Calculated properties

inward hopping of O at the Ru (10-11) facet, O_ads → O_sub for the weakest-bound of 7 adatoms per cell (10.6 atoms nm⁻²), minimum-energy sites, subsurface site taken within the first 2.15 Å, coadsorbates staying on the surface; BEEF-vdW on rescaled rev-vdW-DF2 geometries (remark: not checked against measurements); ZPE-uncorrected overall barrier: 2.40 eV
O vacancy near the interface of monoclinic HfO2(001) on amorphous SiO2, d = 0.7 Å from interface 1 into m-HfO2; HSE (remark: one site in one model; the defect moves or rebonds away from this site; its rebonding leaves an atom further out short of a bond; this method missed its lab check); trap level Et(+2/0) above EV of monoclinic HfO2: 4.59 eV; trap level Et(0/-1) above EV of monoclinic HfO2: 5.03 eV; trap level Et(-1/-2) above EV of monoclinic HfO2: 5.20 eV
hydroxylated (0001) surface of α-Al2O3 at a bridging OH coverage of 15.3 nm⁻², band of the bend of OH bonded to two Al and Ru (the 2nd highest in wavenumber of 3 such; one mode per cell) at the reacting site after the step O-H* + Ru(EtCp)2 → O-Ru(EtCp)* + EtCpH, computational cell 1.4 nm² in area; r²SCAN+rVV10 (remark: such values missed their lab check in r2SCAN+rVV10; the product may have lower forms); harmonic wavenumber: 1036 cm⁻¹; vibrational wavenumber in the harmonic approximation with hydrogen exchanged for deuterium: 770 cm⁻¹
gaseous Cr(C6H6), name: (benzene)chromium; binary-encounter-Bethe (BEB) theory on G0W0 levels//ωB97X-D3(BJ) (remark: not checked against measurements); peak value of the total electron ionisation cross-section Q_ion: 20.3 Å²; electron energy E_max at peak ionization cross section: 70 eV
In-Ga-Zn oxide (amorphous, 1:4:1 metal atomic ratio), O atom (bonded to 2 Ga and 1 Zn; 3.11 Å from the defect) at interstitial H (charge -1; as a hydroxyl; nearest metals Ga at 2.4 Å, Ga at 2.7 Å, In at 2.8 Å, In at 3.0 Å and Ga at 3.1 Å); LAK on r²SCAN geometries (remark: such values missed their lab check; a learned potential made the glass; metals trap two of the electrons, and in HSE06 such forms are almost never as stable as charge +1); ¹⁷O quadrupole coupling C_Q (eQV_zz/h): 4.66 MHz
SrF2(111), ligand transfer F* + Hacac → acac* + HF, which hands acac to a top Sr atom (originally bonded to 7 F), periodic surface cell, 1.29 nm² in area; ωB97M-V//r²SCAN+rVV10 (remark: not checked against measurements); ΔE_ads before reaction (negative if bound): -0.91 eV; reaction energy from the separated reactants to the separated products: 0.32 eV; ΔE from separated reactants to adsorbed products, prior to desorption: -0.09 eV; desorption energy (E_des) of the gas-phase product: 0.42 eV
CC(CF3)O/Rh(100); optB88-vdW//rev-vdW-DF2 (remark: the same calculation in rev-vdW-DF2 missed its lab check); ΔEf [CH4(g)/H2O(g)/HF(g)/H2(g) reference]: 4.89 eV
W [Im-3m, #229]; GGA-PBEsol; cell volume per atom: 16 A^3/atom; vs measured: volume 15.85 Å³/atom (298 K, diffraction)
wurtzite AlN(0001) thin film sandwiched between IrAl(110) electrodes under short-circuit conditions, 8 cation planes thick, CsCl-type IrAl strained to fit the film, abrupt single-domain model, polarized from bottom to top, with one N moved from the film's outermost layer into the electrode at the bottom interface, one per 83 Å², neutral cell; PBEsol with a finer k-mesh on r²SCAN+rVV10 geometries (remark: not checked against measurements; the electrode is strained by up to 5.8%; an electrode reconstructed; the defect may be spread over several sites); energy change on moving that nitrogen atom into the electrode: 2.83 eV
In-Ga-Zn oxide (amorphous, 2:1:3 metal atomic ratio), H atom (of a hydroxyl; nearest O at 0.967 and 2.35 Å; its O has In at 2.20 Å (which has 6 O), In at 2.20 Å (5 O), In at 2.48 Å (4 O)) at interstitial H (charge -1; as a hydroxyl; nearest metals In at 2.5 Å, In at 2.5 Å, Zn at 2.9 Å, In at 2.9 Å and Zn at 3.0 Å); HSE06 on r²SCAN geometries (remark: such values missed their lab check, which had only other elements; a learned potential made the glass; metals trap two of the electrons, and in HSE06 such forms are almost never as stable as charge +1; includes a lasting rearrangement of the glass); ²H quadrupole coupling constant C_Q: 0.304 MHz; EFG asymmetry parameter η: 0.04
reaction MoCp(CO)2(NO)* → MoCp(CO)(NO)* + CO* on Mo(321) precovered with 6.6 CO per nm², slab area 1.67 × 10⁻¹⁴ cm² per cell; rev-vdW-DF2 (remark: the saddle has no imaginary mode on a rigid slab); Mo-C bond length in the transition state (breaking bond): 3.18 Å; Bader charge on the adsorbate in the transition state (net): -2.78 e; zero-point energy correction to the forward activation energy: -0.02 eV
cubic Y2O3, nitrogen incorporated on the oxygen sublattice complexed with the yttrium vacancy, charge +1, spin 1/2, on the Y site with 6 O at a mean 2.28 Å, about C1 symmetry, nucleus: Y with 6 O at 2.22 to 2.43 Å, 3.62 Å from the atom with the most spin; HSE (remark: the isotropic part lacks core polarization); ⁸⁹Y Fermi contact coupling a_iso: 1.26 MHz; ⁸⁹Y uniaxial hyperfine constant (A∥ − a_iso)/2: -0.07 MHz